Within PET-OMAD-S (machine-learned potential), CuIr5 in P4/mmm is found to have an average volume per atom of 13.7 Å3/atom.

BiRhSe in P2_13 (under 3 GPa pressure) was studied in r2SCAN, where its average volume per atom equals 20.7 Å3/atom.

CuAuCo2N in P4/mmm was studied in PBEsol (remark: not the ground state), where its average volume per atom equals 11.0 Å3/atom.

Ti2VSi3C6 in P3m1 (-2% uniaxial strain parallel to [11-20]) was studied in PBEsol, where its average volume per atom equals 11.2 Å3/atom.

Ga5ZnRu4 in P4/mmm was studied in SG4, where its average volume per atom equals 13.6 Å3/atom.

C4H5N3O2 in P1 (under 4 GPa pressure) was studied in HSE06+D3, where its average volume per atom equals 8.1 Å3/atom. Measurements on C4H5N3O2 (P1) at ambient pressure find a volume of 9.69 Å³/atom (105 K, diffraction).

manganese disulfide in P-3m1 ((0001) in-plane biaxial strain of +1.2%) was studied in rev-vdW-DF2, where its average volume per atom equals 17.2 Å3/atom. In experiments on unstrained MnS2 (Pa-3), the volume is 18.76 Å³/atom (diffraction).

Within r²SCAN+SOC, Mo5WN3 in P3m1 ((0001) in-plane biaxial strain of +2%) is found to have an average volume per atom of 12.2 Å3/atom.

Within HSE12, CdPdPtGe2 in I-4m2 is found to have an average volume per atom of 18.3 Å3/atom.

Within PBEsol, CsCuSe in P63/mmc is found to have an average volume per atom of 27.4 Å3/atom.

Within r2SCAN, HfPbSe3 in Amm2 is found to have an average volume per atom of 29.0 Å3/atom.

Within HSE06+D3, C6H4BrNO in P21 is found to have an average volume per atom of 12.7 Å3/atom. As measured, it has a volume of 11.84 Å³/atom (100 K, diffraction).

Gd2BaS3 in C2/m was studied in r2SCAN, where its average volume per atom equals 24.8 Å3/atom.

Within r2SCAN, SnZr2 in P4/nmm is found to have an average volume per atom of 23.0 Å3/atom.

Au2Mg2Ca in I4/mmm was studied in r2SCAN, where its average volume per atom equals 22.2 Å3/atom.

Within MACE-MPA-0 (machine-learned potential), ordered Ta0.5Nb0.5Co2 in P-3m1 (P-3m1 site ordering, fraction of unlike pairs = 62%) is found to have an average volume per atom of 12.8 Å3/atom.

Within HSE06+D3, C4H4N8O2 in P21/c (-1.2% uniaxial strain along [001]) is found to have an average volume per atom of 10.1 Å3/atom. As measured, unstrained C4H4N8O2 (P21/c) has a volume of 10.03 Å³/atom (153 K, diffraction).

Within PET-OMat-S (machine-learned potential), cesium iodate in R3m ((0001) in-plane biaxial strain of -2.4%) is found to have an average volume per atom of 21.2 Å3/atom. Experiment gives unstrained CsIO3 (R3m) a volume of 20.37 Å³/atom (296 K, diffraction).

Within PBEsol, CaB2GeO6 in R-3 is found to have an average volume per atom of 10.0 Å3/atom.

Mg6YLu in P4/mmm was studied in r2SCAN, where its average volume per atom equals 24.7 Å3/atom.

Within HSE06+D3, TaScS4 in P2/m ((100) in-plane biaxial strain of +1.6%) is found to have an average volume per atom of 22.1 Å3/atom.

Cu9Ca2Sr in R-3m ((0001) in-plane biaxial strain of -3%) was studied in PBEsol, where its average volume per atom equals 15.5 Å3/atom.

Within r²SCAN+D4, UCs2Se4 in I4/mmm is found to have an average volume per atom of 37.6 Å3/atom.

Within MACE-MPA-0 (machine-learned potential), Ni7Ir in Fm-3m (+3% uniaxial strain parallel to [001]) is found to have an average volume per atom of 11.6 Å3/atom.